| formula | space group | case | theory | remark | result | lab value |
|---|---|---|---|---|---|---|
| AlBN₂ | Pmn2₁, orthorhombic | (001) in-plane biaxial strain of -1% | r2SCAN | without LO-TO splitting | top optical phonon 1024 cm-1 | - |
| AgCuIn₂Se₂Te₂ | P1, triclinic | - | HSE06 | - | theoretical smallest direct gap 0.833 eV | - |
| Cu₂HfRh₄Zr₅ | I4mm, tetragonal | (110) in-plane biaxial strain of +4.5% | PBEsol | - | volume 17.3 Å³/atom | - |
| Ag3SF | R3 | - | SevenNet-0 (machine-learned potential) | - | bulk modulus 40 GPa | - |
| AlAsPSb | Cc, monoclinic | in the TlAlPAs lattice | PBEsol | without LO-TO splitting | top optical phonon 434 cm-1 | - |
| Al₆AuLa | P4/mmm, tetragonal | - | r2SCAN | - | volume 20.0 Å³/atom | - |
| AsIn₆P₄Sb | Cm, monoclinic | - | r2SCAN | - | shortest distance from Sb to its first shell of neighbours 2.735 Å; longest distance from Sb to its first shell of neighbours 2.774 Å | - |
| BaO₂ | Cmcm, orthorhombic | uniaxial [010] strain of -1.2% | GAM | doubtful: it relaxed to a cell whose proportions differ from the given one's by over 8%; without LO-TO splitting | top optical phonon 833 cm-1 | unstrained BaO2 (I4/mmm): highest zone-centre phonon 843 cm⁻¹ (powder, Raman) |
| AsCuHg | P6₃mc, hexagonal | - | HSE06 | doubtful: it relaxed to a cell whose proportions differ from the given one's by over 8% | volume 21.5 Å³/atom | - |
| B₂LaORh₂ | I4/mmm, tetragonal | - | r2SCAN | without LO-TO splitting | top optical phonon 605 cm-1 | - |
| Ge3Si | R3m | +2% biaxial strain in the (0001) plane, other dimensions held | LDA | - | energy relative to the unstrained cell 10.10 meV/atom; mean in-plane stress, positive in tension 3.506 GPa | - |
| CuCrO2 | Cmcm | at 4.5 GPa | LDA | - | theoretical band gap 0.98 eV | CuCrO2 (R-3m) at ambient pressure: band gap 3.2 eV |
| ZrSeTe | C2/m | - | r2SCAN+rVV10+SOC | doubtful: it includes the strain energy of another functional's geometry | energy of formation -1.31 eV/atom | - |
| BiCa₂Li₂Sb | P6̄m2, hexagonal | - | r2SCAN+D4 | - | theoretical smallest direct gap 1.237 eV | - |
| CuPd₃W₂ | Pmm2, orthorhombic | - | HSE06 | - | density of states within about 0.2 eV of the Fermi level 0.386 states/eV per atom | - |
| Co₄Si₄TiZr₃ | I4mm, tetragonal | - | SCAN | - | theoretical band gap 0.00 eV | - |
| B₂HfPbS₆ | R3̄, rhombohedral | - | r2SCAN | - | energy of formation -0.86 eV/atom | - |
| Ag2ZrCl6 | R-3 | +2% biaxial strain in the (0001) plane, other dimensions held | PET-MAD-S 1.6+D3(BJ) (machine-learned potential) | - | lowest optical phonon at the zone centre (negative if imaginary) 39.49 cm⁻¹ | - |
| VNbMo6 | P4/mmm | - | PBEsol | - | volume 15.3 Å³/atom | - |
| Sb₂TeY₃ | P3̄m1, trigonal | - | SevenNet-0 (machine-learned potential) | - | elastic constant C44 35.83 GPa; Poisson's ratio (Hill average) 0.355; longitudinal speed of sound in a polycrystal 3.788 km/s; transverse speed of sound in a polycrystal 1.796 km/s; elastic Debye temperature 193.7 K | - |
| Nb₂O₆Pb | C2/m, monoclinic | (001) in-plane biaxial strain of +3% | r2SCAN+rVV10 | - | energy relative to the unstrained cell 15.50 meV/atom; mean in-plane stress, positive in tension 5.558 GPa | - |
| Al₃As₅BGa | R3m, rhombohedral | -2.25% (0001) biaxial strain, out-of-plane dimension fixed | r2SCAN | - | lowest optical phonon at the zone centre (negative if imaginary) 50.62 cm⁻¹ | - |
| Ag₃Sn | Pmm2, orthorhombic | - | r2SCAN | - | density 9.611 g/cm³; mean distance to the nearest neighbour 2.922 Å; lattice constant a 3.038 Å; lattice constant b 4.744 Å; lattice constant c 5.302 Å; mean distance from the Sn site to its 12 nearest neighbours 3.013 Å | Ag3Sn (Pmmn): density 9.83 g/cm³ (aged filings) |
| InGaAlAs3 | P3m1 | -1.5% uniaxial strain along [0001] | r2SCAN+D3(BJ) | - | volume 24.1 Å³/atom | - |